Formula, Space group, Case, Functional, Remark, Result, experiment
Ba3SrTa2O9, P-3m1, -2% biaxial strain in the (11-20) plane, SevenNet-l3i5 (machine-learned potential), -, volume 16 Å³/atom, unstrained Ba3SrTa2O9 (P63/mmc): volume 16.34 Å³/atom (diffraction)
MgTiO₃ (magnesium titanate), #160, -, vdW-DF-cx, -, electron effective mass 0.45 m_e, -
double perovskite OsCaBa₂O₆, -, at 6 GPa, LDA, -, density of states within about 0.2 eV of the Fermi level 0.648 states/eV per atom; spin polarisation near the Fermi level 21.06 %; largest spin moment on one atom 0.421 μB, -
B2 FeCo, #221, -, PBEsol, -, volume 11 Å³/atom, volume 11.66 Å³/atom (diffraction)
Na5PF2, P4/mmm, at 6 GPa, r2SCAN+D3(BJ), -, volume 16 Å³/atom, -
Al₄NPAs₂, #8, -, PBEsol, -, transverse speed of sound in a polycrystal 3.484 km/s; elastic Debye temperature 437.6 K, -
NiPdCoRu, #47, -, WC, -, density of states within about 0.2 eV of the Fermi level 1.459 states/eV per atom; mean Fermi velocity 2.521 10⁵ m/s; spin polarisation near the Fermi level -11.75 %; largest spin moment on one atom 1.789 μB, -
B₃NPAs, #156, -, PBE, doubtful: it includes the strain energy of another functional's geometry, formation energy 0.0 eV/atom, -
AlScLa₂O₆, #123, at 6 GPa, r2SCAN, -, change in volume -2.955 %, -
CdB₂CGe, #31, -, PBE, -, density of states within about 0.2 eV of the Fermi level 0.187 states/eV per atom, -
beta-Ga2O3, C2/m, -, HSE06@PBE, "doubtful: the step to a band edge, which was taken from another method's bands, may not hold here", theoretical band gap 4.0 eV, band gap 4.6 eV (β)
ZnLi₂Ge, #63, -, SevenNet-0 (machine-learned potential), -, volume 17 Å³/atom, ZnLi2Ge (F-43m): volume 14.28 Å³/atom (diffraction)
HfSiC2, P3m1, -, r2SCAN, -, lattice constant a 3.305 Å; lattice constant c 11.07 Å; density 7.312 g/cm³; mean distance to the nearest neighbour 1.982 Å, -
δ-hafnium nitride, -, "+3% biaxial strain parallel to (001), zero out-of-plane strain", r2SCAN, doubtful, energy relative to the unstrained cell 42.22 meV/atom, -
GeSi3O8, C2/m, -, LDA, -, volume 8 Å³/atom, -
Ti4VCN4, R3m, +1% uniaxial strain along [0001], PBE, -, mean transverse strain -0.242 %, -
SnCdO₂, #6, -, PET-OMat-S (machine-learned potential), -, volume 18 Å³/atom, -
Ti3VSi8, Amm2, -, PET-OMat-S (machine-learned potential), -, volume 14 Å³/atom, -
WCrN₂, #187, -, PBE, doubtful: it includes the strain energy of another functional's geometry, energy relative to the P-62m order 67.99 meV/atom, -
perovskite cadmium metastannate, -, uniaxial strain ∥ [010]: +1.5%, PBE, -, theoretical smallest direct gap 0.608 eV, unstrained CdSnO3 (Pnma): optical gap 3.0 eV (at an unstated temperature)
GeSiN₂O, #8, "+3% strain along the [010] axis, no transverse cell relaxation", CHGNet 0.3.0+D3(BJ) (machine-learned potential), -, "energy relative to the unstrained cell 5.503 meV/atom; uniaxial stress, positive in tension 4.687 GPa", -
ordered GeSe₀.₄Te₀.₆, #166, at 1 GPa, PET-OMat-S (machine-learned potential), -, volume 25 Å³/atom, -
NiTiHf₂Si₄, #6, -, PBE, -, density of states within about 0.2 eV of the Fermi level 0.525 states/eV per atom, -
WCoSi, Pnma, -, PBE, -, density 11.87 g/cm³; mean distance to the nearest neighbour 2.357 Å; lattice constant a 6.060 Å; lattice constant b 3.619 Å; lattice constant c 6.912 Å; mean distance from the Co site to its 4 nearest neighbours 2.280 Å, -
Hf₂CaBaO₆, #123, -, HSE06@PBE, -, theoretical smallest direct gap 5.738 eV, -
ordered CoGe₀.₂₅Si₀.₇₅, #146, -, GFN1-xTB (tight binding), -, volume 12 Å³/atom, -
Ta₃Si₅, #123, -, r2SCAN, -, lattice constant a 4.020 Å; lattice constant c 7.390 Å; density 9.500 g/cm³; mean distance to the nearest neighbour 2.720 Å; shortest distance from Ta to its first shell of neighbours 2.710 Å; longest distance from Ta to its first shell of neighbours 2.843 Å, -
AuSn4, Ccce, +1.2% uniaxial strain along [001], LDA, -, volume 24 Å³/atom, unstrained AuSn4 (Aea2): volume 24.84 Å³/atom (diffraction)
wurtzite CdSe, P63mc, started as Cmc21, r2SCAN, -, energy relative to the wurtzite structure 0.00 meV/atom, -
Sn2CGe, Pm, at 3 GPa, PBEsol, -, volume 18 Å³/atom, -
InBi, Pm-3m, -, MACE-MPA-0 (machine-learned potential), -, energy relative to the P4/nmm structure 68.67 meV/atom, -
FeSi-type ruthenium monosilicide, -, -, LDA, -, bulk modulus 238 GPa, -